{"formula": "Mo1 Ru6 W1", "sg": "P-6m2, No. 187", "xc": "DFT-r2SCAN", "cell parameter a [Å]": 5.465, "cell parameter along the c axis [Å]": 4.334, "density [g cm⁻³]": 13.13, "average nearest-neighbor distance ⟨dNN⟩ [Å]": 2.680}
{"formula": "Cu4 La1", "sg": "I4/mmm, No. 139", "xc": "DFT-HSE06", "mean atomic volume [Å3/atom]": 17.4, "experiment": "Cu4 La1 (I-4m2): volume = 16.92 Å³/atom (diffraction)"}
{"formula": "Si1 V1", "sg": "P213, No. 198", "xc": "DFT-HSE06", "density of states N(E) averaged over approximately EF ± 0.4 eV [states/eV per atom]": 0.353, "ω_max(Γ) of the simulation cell [1/cm]": 481.8}
{"formula": "CrRu2Pb", "sg": "R-3m", "case": "on the lattice of CrRu2Sn", "xc": "SevenNet-l3i5 (machine-learned potential)", "ω_max(Γ) of the simulation cell [1/cm]": 198.2}
{"formula": "open-framework silicon (Si24)", "case": "uniaxial [010] strain of +1.6%", "xc": "BEEF-vdW", "mean atomic volume [Å3/atom]": 22.1, "experiment": "unstrained Si (Fd-3m): volume = 20.02 Å³/atom (300 K, diffraction)"}
{"formula": "Ag1 Pt5", "sg": "C2/m, No. 12", "xc": "DFT-r2SCAN", "density [g cm⁻³]": 19.32, "average nearest-neighbor distance ⟨dNN⟩ [Å]": 2.756, "cell parameter a [Å]": 12.33, "b [Å]": 2.769, "cell parameter along the c axis [Å]": 5.585, "lattice angle β of the conventional cell [deg]": 102.5}
{"formula": "Mg3 O7 Zn4", "sg": "R3m, No. 160", "case": "ε_biax = +3% in the (0001) plane", "xc": "DFT-PBEsol", "remark": "without LO-TO splitting", "highest phonon wavenumber at q = 0 (without LO–TO splitting) [1/cm]": 619}
{"formula": "iron(II) sulfide", "sg": "P4/nmm, No. 129", "case": "uniaxial [100] strain of -1%", "xc": "HISS", "calculated energy gap [eV]": 0.00, "experiment": "unstrained FeS (hexagonal troilite, P-62c): band gap = 0.04 eV"}